DFT results

hexagonal TaIrCo (P6₃/mmc) was studied in DFT (r2SCAN), where its lowest Γ-point phonon frequency excluding acoustic modes (imaginary reported as negative) equals 113.0 cm^-1.
Ti3S2Te4 (P3m1) was studied in rVV10 (remark: without LO-TO splitting), where its highest-frequency Γ mode without LO–TO splitting equals 314 cm^-1.
rhombohedral MgCd₂ZnS₄ (R3m) was studied in hybrid DFT (HSE06), where its computed E_g (direct) equals 2.565 eV.
orthorhombic CoNiAgIr (Pmm2) (+1% uniaxial deformation along [010]) was studied in MS-PBEl, where its electronic DOS in a window of about ±0.2 eV centered on the Fermi energy equals 0.864 states/eV per atom, its average electron speed at the Fermi level equals 3.248 10⁵ m/s, its spin polarisation in the vicinity of the Fermi level equals -35.47 %, its largest local spin magnetic moment μ_spin equals 2.063 Bohr magnetons, its elastic strain energy equals 0.620 meV atom⁻¹ and its σ_uniaxial (tensile > 0) equals 1.937 GPa.
Mg4SnSiO8 (P3m1) was studied in PET-OMAD-S+D3(BJ) (machine-learned potential), where its B_0 equals 115 GPa.
Within LDA (VWN), TiSiC2 (R3m) is found to have a computed energy band gap of 1.20 eV.
Within hybrid DFT (HSE06), cubic LaNiBi (F4̄3m) ([001]–[110] shear strain: +2.4%) is found to have a computed E_g (direct) of 1.251 eV, an elastic strain energy of 1.369 meV atom⁻¹ and a shear stress σ_s of 0.734 GPa.
rhombohedral NaAg₂TlCl₆ (R3) was studied in WC, where its formation energy per atom equals -0.88 eV/atom.
Within hybrid DFT (HSE06), WPtCu (P-6m2) (remark: without LO-TO splitting) is found to have a highest-frequency Γ mode without LO–TO splitting of 264 cm^-1.
tetragonal BaAg₂PtAu (I4mm) was studied in DFT (PBEsol), where its C33 equals 133.1 GPa, its C44 equals 24.39 GPa, its Drude ħω_p (rms average over x, y and z) equals 4.399 eV, its Drude plasma frequency for light polarized in the basal plane equals 4.048 eV, its c-axis unscreened plasma energy equals 5.028 eV and its direction-averaged ρλ equals 18.66 10⁻¹⁶ Ω m².
wurtzite InSb (+0.75% uniaxial deformation along [0001]) was studied in DFT (r2SCAN), where its computed energy band gap equals 0.00 eV. Experiment gives unstrained InSb (zinc blende, F-43m) a band gap of 0.24 eV.
HfSn2GeO8 (Cmmm) was studied in DFT (PBEsol) (remark: without LO-TO splitting), where its highest-frequency Γ mode without LO–TO splitting equals 778 cm^-1.
triclinic TlHGeF₆ (P1) was studied in DD-r²SCANH, where its computed E_g (direct) equals 9.046 eV.
orthorhombic Ta₃Nb₃MoW₂Mn₃ (Imm2) was studied in MACE-MPA-0 (machine-learned potential), where its isotropic aggregate V_S equals 2.718 km/s and its θ_D from elastic constants equals 361.7 K.
monoclinic HfNb₂TiC₄ (P2/m) was studied in WC, where its computed energy band gap equals 0.00 eV.
rhombohedral MgSnCl₆ (R3̄) was studied in MACE-MPA-0 (machine-learned potential) (remark: without LO-TO splitting), where its highest-frequency Γ mode without LO–TO splitting equals 303 cm^-1.
Within DFT (PBEsol), tetragonal Au₃AgZn₂ (P4/mmm) is found to have an electronic DOS in a window of about ±0.2 eV centered on the Fermi energy of 0.260 states/eV per atom.
tetragonal YMo₂Si₂C (P4/mmm) was studied in SevenNet-l3i5 (machine-learned potential), where its formation energy per atom equals -0.52 eV/atom.
rhombohedral Al₃GaPAs₃ (R3m) was studied in DFT-LDA, where its computed energy band gap equals 1.23 eV.
rhombohedral ScAl₂CNO (R3̄m) was studied in DFT (PBEsol), where its computed E_g (direct) equals 0.787 eV.
Within MACE-MPA-0 (machine-learned potential), monoclinic SnSi₅ (C2/m) is found to have a B_0 of 82 GPa.
Within r²SCAN0+SOC, monoclinic Na₂WO₂F₄ (C2/m) is found to have a computed E_g (direct) of 5.417 eV.
orthorhombic Sc₂Ni₂Si (Immm) was studied in DFT (PBEsol), where its lowest Γ-point phonon frequency excluding acoustic modes (imaginary reported as negative) equals 162.8 cm^-1.
orthorhombic GaAl₂P₂N (Imm2) was studied in PET-OMAD-S+D3(BJ) (machine-learned potential), where its lowest Γ-point phonon frequency excluding acoustic modes (imaginary reported as negative) equals 104.9 cm^-1, its average κ_L at room temperature equals 26.08 W/mK and its orientation-averaged phonon thermal conductivity at room temperature for isotopically pure material equals 26.42 W/mK.
Within DFT (PBEsol), orthorhombic FeO (Cmcm) (remark: doubtful: the cell's symmetry or starting geometry may have kept it from a lower structure) is found to have an average nearest-neighbour interatomic distance of 1.965 Å and an average nearest-neighbor distance at the 4-coordinate Fe site of 2.026 Å.
Within DFT (r2SCAN), hexagonal HfZrCSb (P6̄m2) is found to have a formation energy per atom of -0.90 eV/atom.
tetragonal SrScNiAs₂ (I4̄m2) was studied in r²SCAN+rVV10, where its cell volume per atom equals 21.3 A^3/atom.
Within DFT (PBEsol), Al2S3 (I41md) is found to have a lowest Γ-point phonon frequency excluding acoustic modes (imaginary reported as negative) of 82.74 cm^-1 and a c-axis lattice thermal conductivity at room temperature of 4.854 W/mK.
InGaSTe2 (Cc) was studied in DFT (r2SCAN) (remark: doubtful: two programs disagree under PBEsol), where its average distance from Ga to the nearest atom equals 2.216 Å.
Within rigid-ion Morse (force field), rock-salt SrO (Fm-3m) (-1.6% biaxial strain in the (001) plane) is found to have an elastic strain energy of 5.574 meV atom⁻¹ and a ⟨σ_∥⟩ (tension positive) of -3.433 GPa.
tetragonal AgZn₂InSe₄ (I4̄2m) was studied in DFT (r2SCAN), where its computed energy band gap equals 0.95 eV.
Within hybrid DFT (HSE06), trigonal Hg₂Cd₄SeTe₅ (P3m1) is found to have a computed E_g (direct) of 0.720 eV.